Computed values

Compound & Symmetry & Method & Result & experiment \\
\hline
AlB2-type magnesium diboride & - & hybrid DFT (HSE06) & ΔH$_{f}$ -0.1 eV per atom & formation enthalpy = -51.5 kJ/mol (calorimetry) \\
GaB2N2P & I-4m2 & DFT-PBEsol & stiffness matrix element C13 135.6 GPa; stiffness matrix element C33 414.9 GPa; stiffness matrix element C44 196.9 GPa; ν$_{H}$ 0.194; Vickers hardness (empirical model) 24.85 GPa; polycrystalline longitudinal sound velocity 9.974 km s⁻¹ & - \\